DFT results

## Te2MoO9 (P4/mmm)
PBEsol results
D(E) averaged from about 0.4 eV below to about 0.4 eV above EF: 0.173 states/eV per atom

## lithium fluoride LiF
PBE results
atomic volume: 8.4 Å³/atom
lab value: volume 8.17 Å³/atom (diffraction)

## SiSn (Pm-3m)
GFN1-xTB (tight binding) results
relative energy vs. the C222 polymorph: 148.7 meV per atom

## mercury barium copper oxide HgBa₂CuO₄ (P4/mmm), +3% biaxial strain in the (001) plane
LDA results
D(E) averaged from about 0.2 eV below to about 0.2 eV above EF: 0.097 states/eV per atom
strain energy per atom: 16.83 meV per atom
mean in-plane normal stress in the tension-positive convention: 5.026 GPa

## Fe₇Co intermetallic (Cmmm)
PBE results
ΔEf: -0.01 eV atom⁻¹

## Ti5Nb (Pmmm), -1.2% biaxial strain in the (010) plane
LDA (VWN) results
calculated bandgap: 0.00 eV

## tin platinum sulfide SnPtS₄, nanosheet
rSCAN results
EA: 4.94 eV

## palladium nickel boride Pd₂NiB₃ (Cmcm), +3% uniaxial strain along [010]
PBE results
D(E) averaged from about 0.4 eV below to about 0.4 eV above EF: 0.308 states/eV per atom

## WPbS₂Se₂ (P2/m), +0.8% uniaxial strain along [001]
LDA results
remark: doubtful
D(E) averaged from about 0.2 eV below to about 0.2 eV above EF: 0.361 states/eV per atom

## titanium hafnium niobium silicide TiHf₂NbSi₄ (Pmmm)
PBEsol results
atomic volume: 15.9 Å³/atom

## AlPb2NbO6 (Pmm2)
PBEsol results
ΔEf: -2.25 eV atom⁻¹

## Ag
PBE results
average Fermi velocity: 14.19 10⁵ m/s